Calculated properties

[PBE0@PBE] HfO2 [P4_2/nmc], -1% uniaxial strain along [001]: calculated bandgap = 7.11 eV [measured: unstrained HfO2 (amorphous): band gap = 5.7 eV (electron energy loss spectroscopy)]
[DFT-PBEsol] AlIn3N2Sb2 [Pmm2], -2.4% uniaxial strain along [010]: mean density of states in a window of roughly ±0.2 eV centred on EF = 0.381 states/eV per atom, strain energy = 2.592 meV/atom, uniaxial normal stress (compression negative) = -1.393 GPa
[DFT-PBEsol] AlIn5P6 [P-4m2], at 3 GPa: cell volume per atom = 23.5 A^3/atom
[EAM (force field)] Cu, +2% uniaxial strain along [111]: cell volume per atom = 11.9 A^3/atom [measured: unstrained Cu (Fm-3m): volume = 11.81 Å³/atom (diffraction)]
[PBE+D3] beta-GaS [P6_3/mmc], -0.75% biaxial strain in the (0001) plane (remark: without LO-TO splitting): highest-frequency Γ mode without LO–TO splitting = 370 cm^-1 [measured: unstrained GaS (layered hexagonal, P63/mmc): highest zone-centre phonon = 359 cm⁻¹ (Raman spectroscopy)]
[rev-vdW-DF2] HfSSe [P3m1], -1.5% biaxial strain in the (0001) plane (remark: without LO-TO splitting): highest-frequency Γ mode without LO–TO splitting = 303 cm^-1
[DFT-PBEsol] Al2CTh [R-3m] (remark: doubtful: it relaxed to a cell whose proportions differ from the given one's by over 8%; without LO-TO splitting): highest-frequency Γ mode without LO–TO splitting = 1041 cm^-1
[DFT-PBEsol] HfO6Pb2Ti [R3m]: formation energy = -2.51 eV/atom
[LDA+U] Br2V [P-3m1] (remark: not the ground state): largest atomic spin magnetic moment = 2.587 μB
[HSE06@PBE] CdLiO4P [I-4], +1.6% biaxial strain in the (110) plane, other dimensions held: calculated bandgap = 4.72 eV
[DFT-PBEsol] SSe2Y2 [P-6m2]: calculated bandgap = 0.77 eV
[PBE+D3(BJ)] SrPbAsI [Pmm2]: formation energy = -0.70 eV/atom